Calculated properties

| Crystal | Space group | Functional | Cell volume per atom [Å^3/atom] | experiment |
|---|---|---|---|---|
| monoclinic BiSbTe₃ | Cm | PBE+D3(BJ) | 32.6 | - |
| tetragonal LaYSi | I4/mmm | GGA-PBEsol | 26.8 | - |
| wurtzite AlN | - | GGA-PBEsol | 10.5 | volume = 10.43 Å³/atom (diffraction) |
| Nowotny–Juza LiZnP | - | DFT-LDA | 14.6 | volume = 16.08 Å³/atom (diffraction) |